Calculated properties

HSEsol run on lanthanum nickel platinum germanide (La2NiPtGe4) (space group No. 12), superlattice with a 2 + 2 repeat finished: electronic density of states near the Fermi level (within about 0.4 eV) = 0.329 states/eV per atom
hybrid DFT (HSE06) run on Pd-Al compound PdAl (space group No. 62) finished: electronic density of states near the Fermi level (within about 0.4 eV) = 0.209 states/eV per atom
M11-L run on LiIrNiGa (space group F-43m) finished: electronic density of states near the Fermi level (within about 0.4 eV) = 0.302 states/eV per atom
hybrid DFT (HSE06) run on cerium copper silicide (CeCuSi) (space group No. 194) finished: electronic density of states near the Fermi level (within about 0.4 eV) = 0.273 states/eV per atom, spin polarization ratio near the Fermi energy = 26.45 %, largest on-site spin moment = 0.997 μB; vs measured: ordered moment 1.25 μB (polycrystal, for Ce, 2.5 K, neutron powder diffraction)